Q: What does PET-OMat-S (machine-learned potential) give for Se substituting for P in Cd2GeSiP4 (space group I-4) (1 in 20)?
A: The substitution energy is 0.00 eV.

Task: estimate the DFT-LDA result for Pt2TaSeS4Te (space group Cm, monoclinic) (remark: doubtful: it includes the strain energy of another functional's geometry).
Answer: formation energy referenced to the Cm phases of TaPt2Se5Te and TaPt2S5Te -17.69 meV per atom

Q: What does GGA-PBEsol give for the point defect Sn_Ge in iron germanide FeGe2 (space group I4/mcm, tetragonal) (1 in every 16 substituted)?
A: The substitution energy is 0.46 eV.

Q: What does r²SCAN+D3(BJ) give for Zn substituting for Tl in Na2TlInS4 (space group P2/m) (1 in 4)?
A: The substitution energy is 0.19 eV.

Task: estimate the GGA-PBEsol result for the Ni-Cu compound Ni8Cu3 (space group C2/m, monoclinic).
Answer: incompressibility 212 GPa

Q: What does HISS give for a sheet of YHBrI (space group P63mc) (3 layers)?
A: The calculated smallest valence-to-conduction band gap at the same k-point is 4.516 eV.

Task: estimate the HSE result for the magnesium bismuth oxide MgBi4O8 (space group P-1, triclinic).
Answer: formation energy -1.20 eV/atom

Task: estimate the r²SCAN-L result for a nanosheet of palladium nickel selenide Pd3NiSe8 (space group C2/m, monoclinic) (number of layers: 1) (remark: doubtful: it includes the strain energy of another functional's geometry).
Answer: formation energy -0.25 eV/atom

Task: estimate the HSE result for the (10-11) face of tantalum cobalt silicide TaCo6Si6 (space group P6/mmm, hexagonal) (7.3 Å thick).
Answer: calculated band gap E_g 0.00 eV

Task: estimate the HSE result for InSiO3 (space group P-31m, trigonal).
Answer: a-axis lattice constant 5.203 Å, unit-cell parameter c 5.762 Å, mass density 4.694 g cm⁻³, ⟨d_NN⟩ 1.762 Å and avg. distance from Si to its 3 NNs 1.660 Å

Task: estimate the GGA-PBEsol result for the point defect Ti_Zr (8-fold site) in Zr-Ir compound Zr5Ir3 (space group P63/mcm, hexagonal) (1 in every 20 substituted).
Answer: substitution energy -0.20 eV

Task: estimate the vdW-DF-C09 result for the point defect Au_V in zircon-type VLaO4 (1 in every 6 substituted) (remark: doubtful: it includes the strain energy of another functional's geometry).
Answer: substitution energy 12.78 eV

Q: What does HSE give for the (1 1 0) face of Mn-Rh-Ga compound MnRh2Ga (space group Fm-3m, cubic) (6.3 Å thick)?
A: The work function φ is 4.61 eV.

Q: What does r²SCAN give for the point defect C_P in Mg3Rb2GeP4 (space group C222, orthorhombic) (1 in every 16 substituted)?
A: The substitution energy is 3.47 eV.

Task: estimate the PET-OMat-S (machine-learned potential) result for the point defect In_Au in barium magnesium gold silicide Ba2MgAu6Si (space group R-3m, rhombohedral) (1 in every 18 substituted).
Answer: substitution energy 0.63 eV

Task: estimate the HSEsol result for the Nb-Al compound Nb5Al (space group Cmmm, orthorhombic).
Answer: calculated band gap E_g 0.00 eV

Q: What does GGA-PBEsol give for the (0 0 1) face of lanthanum silver arsenide La2AgAs (space group Cmcm, orthorhombic) (8.8 Å thick)?
A: The D(E) averaged from about 0.2 eV below to about 0.2 eV above E_F is 0.696 states/eV per atom.

Q: What does PET-OMAD-S (machine-learned potential) give for PbClBr (space group Pnma, orthorhombic)?
A: The V/N is 26.6 Å³/atom.

Q: What does GGA-PBEsol give for Bi substituting for S in a sheet of TaS2 (1 in 24)?
A: The D(E) averaged from about 0.4 eV below to about 0.4 eV above E_F is 0.420 states/eV per atom.

Q: What does r²SCAN+rVV10 give for the neutral point defect Vac_Ge (site 1 of 3) in yttrium copper nickel germanide Y2CuNi3Ge4 (space group P-4m2, tetragonal) (vs. pure elements, 30 atoms/cell)?
A: The formation enthalpy is 1.81 eV.

Q: What does GGA-PBEsol give for the (0 0 1) face of zirconium vanadium telluride Zr2VTe4 (space group C2/m, monoclinic) (12.1 Å thick)?
A: The net magnetization is 0.22 μB per atom.

Q: What does HSE give for the point defect Ca_Li in lithium titanium iridium silicide LiTiIrSi (space group F-43m, cubic) (1 in every 16 substituted)?
A: The calculated largest energy gap near the Fermi level is 1.777 eV and the calculated occupied-unoccupied gap is 0.000 eV.

Task: estimate the GGA-PBEsol result for scheelite VLuO4(1 0 1) surface (4.5 Å thick).
Answer: CBM depth below vacuum 3.68 eV

Task: estimate the r²SCAN result for YbNbO4 (space group I41/amd) (remark: 4f levels left out).
Answer: calculated band gap E_g 4.54 eV
In experiments on YbNbO4 (monoclinic fergusonite, C2/c), the band gap is 4.9 eV (powder, UV-vis diffuse reflectance).

Q: What does GGA-PBEsol give for the point defect K_Ba (14-fold site) in Ba-Sr-In-Al compound Ba4SrInAl5 (space group P-6m2, hexagonal) (1 in every 12 substituted) (remark: doubtful)?
A: The substitution energy is 1.15 eV.

Q: What does DFT-LDA give for the point defect Pb_V in calcium vanadium nitride Ca3VN3 (space group Cmcm, orthorhombic) (1 in every 4 substituted)?
A: The total spin moment per cell is 0.942 μ_B and the largest single-site spin moment (m_max) is 0.562 μ_B.

Q: What does r²SCAN give for the platinum boride Pt2B (space group P63/mmc, hexagonal)?
A: The D(E) averaged from about 0.4 eV below to about 0.4 eV above E_F is 0.467 states/eV per atom.

Q: What does HSE give for the (1 0 0) face of scandium iron arsenide ScFe4As2 (space group P42/mnm, tetragonal) (10.4 Å thick)?
A: The calculated band gap E_g is 0.00 eV.

Task: estimate the DFT-LDA result for the magnesium nickel bromide Mg2NiBr6 (space group C2/m, monoclinic) (remark: doubtful: it includes the strain energy of another functional's geometry).
Answer: formation energy -1.37 eV/atom

Q: What does r²SCAN give for the neutral point defect Vac_Ga (site 2 of 3) in Ga5InAsSb5 (space group P2, monoclinic) (24-atom simulation cell)?
A: The mean radial shift ⟨Δr⟩ of the defect's first neighbours (negative if inward) is -0.156 Å and the greatest distance moved by any host atom is 0.280 Å.

Q: What does vdW-DF2 give for a nanosheet of Pb2CaO2Cl2 (space group C2/m, monoclinic) (2-layer slab)?
A: The electron effective mass is 0.46 m0.

Task: estimate the optB88-vdW result for the neutral point defect Vac_Pd (next to 4 Cu, 2 Hf and 6 Pd) in Hf-Pd-Cu compound HfPd5Cu2 (space group C2/m, monoclinic) (vs. pure elements, 32 atoms/cell) (remark: doubtful: it includes the strain energy of another functional's geometry).
Answer: formation enthalpy 1.64 eV